Calculated properties

formula, space group, system, functional, remark, result, lab value
HfVPd₂Ni₄Ge₄, "I4mm, #107", -, GGA-PBEsol, -, density 9.747 g/cm³; mean distance to the nearest neighbour 2.412 Å; lattice constant a 5.148 Å; lattice constant c 12.44 Å; mean distance from Hf to its 9 nearest neighbours 2.729 Å; mean distance from V to its 9 nearest neighbours 2.676 Å, -
(010)-oriented Ta₂GeSi₃ surface, "Amm2, #38", thickness t = 4.6 Å, PET-OMat-S (machine-learned potential), -, surface energy 1.62 J/m², -
SrGa₂Al₂, "C2/m, #12", -, GGA-PBEsol, -, formation energy -0.33 eV per atom, -
CsRbAgInBr₆, "F4̄3m, #216", -, GGA-PBEsol, -, density 4.739 g/cm³; mean distance to the nearest neighbour 2.928 Å; lattice constant a 10.89 Å; mean distance from Cs to its 12 nearest neighbours 3.849 Å; mean distance from Rb to its 12 nearest neighbours 3.849 Å, -
(112̄0)-oriented Na₃YCl₆ surface, "R3̄, #148", thickness t = 3.5 Å, GGA-PBEsol, -, surface energy 0.22 J/m², -
Sn₂GeSe₆, "P3̄1m, #162", "two-dimensional crystal, 2 layers thick", LDA, -, electron affinity 5.78 eV, -
Sn₄Se₂TeS, "C2/m, #12", -, PET-OMat-S (machine-learned potential), -, volume 28.2 Å³ per atom, -
(110)-oriented ZnSe surface, -, thickness t = 11.9 Å, GGA-PBEsol, -, mean distance to the nearest neighbour 2.405 Å; distance between the film's outermost nuclei 10.33 Å; shortest distance between two atoms 2.381 Å, -
HfWN₂, "P6̄m2, #187", -, LDA, -, volume 10.6 Å³ per atom, -
SnSb2Te4, R-3m, -, rVV10, -, formation energy -0.18 eV per atom, "formation enthalpy = -143.6 kJ/mol, or -0.2126 eV/atom (298 K, EMF measurements)"
GeSi₂O₆, "C2, #5", -, r2SCAN+D3(BJ), -, calculated widest gap near the Fermi level 5.234 eV; calculated gap between filled and empty levels 5.234 eV, -
BaPbTiSnO₆, "F4̄3m, #216", -, GGA-PBE, -, electron effective mass 0.45 electron masses, -
Al, -, "film, in (0001) orientation,, ca. 12 Å thick, outermost aluminum exchanged for iron", GGA-PBE, -, mean distance to the nearest neighbour 2.602 Å; height between the outermost atoms 8.509 Å; distance from a replaced site to the nearest atom of the rest of the film 2.542 Å, -
Ba2CdAs2, Cmc21, -, GGA-PBEsol, -, volume 31.4 Å³ per atom, "volume = 32.18 Å³/atom (150 K, diffraction)"
Sc₃AlIn₂N₆, "Pmm2, #25", -, GGA-PBEsol, doubtful, mean electronic relative permittivity 9.077; long-wavelength refractive index (mean over directions) 3.013, -
spinel MgRh₂O₄, -, -, AM05, -, calculated band gap 1.00 eV, -